First-principles data

r2SCAN predicts that alpha-quartz germanium dioxide (-3% biaxial strain in the (0001) plane) has a volume of 13.0 Å³/atom. In the lab, unstrained GeO2 (P3121) shows a volume of 13.54 Å³/atom (298 K, diffraction).
WC gives Au2CrO2 in P-3m1 (+0.5% biaxial strain in the (0001) plane) a theoretical band gap of 0.00 eV.
HSE06+BSE predicts that silica in #122 has a binding energy of the lowest direct exciton of 1.356 eV and a refractive index at 589 nm with excitons of 1.545. As measured, SiO2 (tridymite) has a refractive index of 1.47 (average). As measured, SiO2 (α-quartz, P3121) has an exciton binding energy of 0.6 eV (single crystal, approximate, absorption edge minus first exciton peak).
WC gives Mn2CoAl in #216 (+1% uniaxial strain along [001], other dimensions held) a net magnetic moment of 1.88 μB/atom. When unstrained Mn2CoAl (F-43m) is measured, the saturation moment per atom is 0.4825 μB (polycrystal, spontaneous magnetisation from isotherms at 2 K up to 10 T).
mBEEF predicts that Ti3Mo3Ge2Si in #189 (-1% uniaxial strain along [0001]) has a density of states within about 0.2 eV of the Fermi level of 0.726 states/eV per atom, an energy relative to the unstrained cell of 1.138 meV/atom and a uniaxial stress, positive in tension of -2.359 GPa.
HSE06 gives MgScCu4 in #216 (+2% uniaxial strain along [111]) a theoretical band gap of 0.00 eV.
PBEsol predicts that Li2CdSiSe2Te2 in #5 has a static dielectric constant of 9.6.
HSEsol gives Mg2SeTe in #166 (-1.6% biaxial strain in the (0001) plane) a theoretical band gap of 0.98 eV.
r2SCAN+D3(BJ) predicts that SrCaMg4Ga2Sn2 in #38 has a theoretical band gap of 0.00 eV.
r2SCAN predicts that orthorhombic potassium niobate (-2.4% biaxial strain in the (001) plane) (remark: without LO-TO splitting) has a highest zone-center phonon frequency of 645 cm-1. Measurements on unstrained KNbO3 (orthorhombic perovskite, Amm2) find a highest zone-centre phonon of 600 cm⁻¹ (ceramic, 300 K, Raman).
PET-MAD-S 1.6 (machine-learned potential) predicts that SrAl2GaGe in #44 has a formation energy of -0.35 eV/atom.
LDA predicts that ZnIn2O2Se2 in #5 has a density of states within about 0.2 eV of the Fermi level of 0.084 states/eV per atom.
DD-RSH-CAM predicts that NaO2Cl in #15 (-0.5% uniaxial strain along [001]) has a theoretical band gap of 7.26 eV.
LDA gives Sb2GaN2As in P3m1 a volume of 18.6 Å³/atom.
HSEsol gives Cd4Bi2O in I4/mmm (remark: without LO-TO splitting) a highest zone-center phonon frequency of 280 cm-1.
GFN1-xTB (tight binding) gives rhombohedral bismuth telluride (-1.5% uniaxial strain along [11-20]) a volume of 30.1 Å³/atom. In the lab, unstrained Bi2Te3 (R-3m) shows a volume of 33.87 Å³/atom (diffraction).
r2SCAN+SOC predicts that CaRhZn2 in #160 has a volume of 20.3 Å³/atom.
r2SCAN+D3(BJ) predicts that BrI in Cmcm (remark: doubtful: it relaxed to a cell whose proportions differ from the given one's by over 8%) has a volume of 37.4 Å³/atom.
PBEsol predicts that TaNi4Ga in F-43m has a lowest optical phonon at the zone centre (negative if imaginary) of -90.24 cm⁻¹.
MS0 gives BeHg3S4 in #121 a mean electron effective mass of 0.10 m_e.
MS-B86bl gives Y6Al2C in #225 a density of states within about 0.2 eV of the Fermi level of 0.691 states/eV per atom.
PET-OMat-S (machine-learned potential) gives CdHgS2 in #26 a volume of 26.6 Å³/atom.
r2SCAN predicts that GaAlAs2 in #25 has a bulk modulus of 75 GPa.
PET-OMat-S (machine-learned potential) gives CsCd2 in #74 a lowest optical phonon at the zone centre (negative if imaginary) of 14.37 cm⁻¹.
MACE-MPA-0 (machine-learned potential) predicts that potassium dichloroiodate in #194 has a formation energy of -1.26 eV/atom.
HSE06 gives Ca3Mg2Cu2As4 in P-3m1 (remark: without LO-TO splitting) a highest zone-center phonon frequency of 299 cm-1.
LDA+U gives SrEuAu2P2 in #44 a density of states within about 0.4 eV of the Fermi level of 0.200 states/eV per atom, a spin polarisation near the Fermi level of 24.59 % and a largest spin moment on one atom of 6.743 μB.
HSEsol+SOC predicts that Pt2CdZn in #47 has a density of states within about 0.2 eV of the Fermi level of 0.181 states/eV per atom and a mean Fermi velocity of 11.86 10⁵ m/s.
B3LYP predicts that Li2MgGeSe3S in P1 has a volume of 24.3 Å³/atom.
r2SCAN+D3(BJ) gives Sr4OSe3 in #47 (remark: without LO-TO splitting) a highest zone-center phonon frequency of 247 cm-1.
MACE-MPA-0 (machine-learned potential) gives Mg5TeSe4 in #71 a formation energy of -1.14 eV/atom.
HSE06 gives HfFe5 in #216 (at 2.5 GPa) a lowest optical phonon at the zone centre (negative if imaginary) of 160.2 cm⁻¹.